{"formula": "zinc-blende ZnSe", "sg": "F-43m", "xc": "PET-MAD-S 1.6 (machine-learned potential)", "atomic volume [A^3/atom]": 22.7, "experiment": "volume = 22.76 Å³/atom (diffraction)"}
{"formula": "Al₂PtPdY₄", "sg": "Pmm2", "case": "2:2 superlattice", "xc": "PBEsol", "E_f [eV atom⁻¹]": -0.72}